DFT results

At the HSE06 level, Cd4S2SeTe (Pmm2) shows a calculated band gap of 1.4 eV.
According to DD-r2SCANH, UO3 (Pm-3m) has a calculated band gap of 3.6 eV. Experimentally, it has a band gap of 2.17 eV (experimental value quoted from Idriss).
According to HSE12s, Ba2PdS (R-3m) has a calculated band gap of 1.0 eV.
At the HSE06 level, Ni2Se3 (P2_1/m) shows a calculated band gap of 0.0 eV.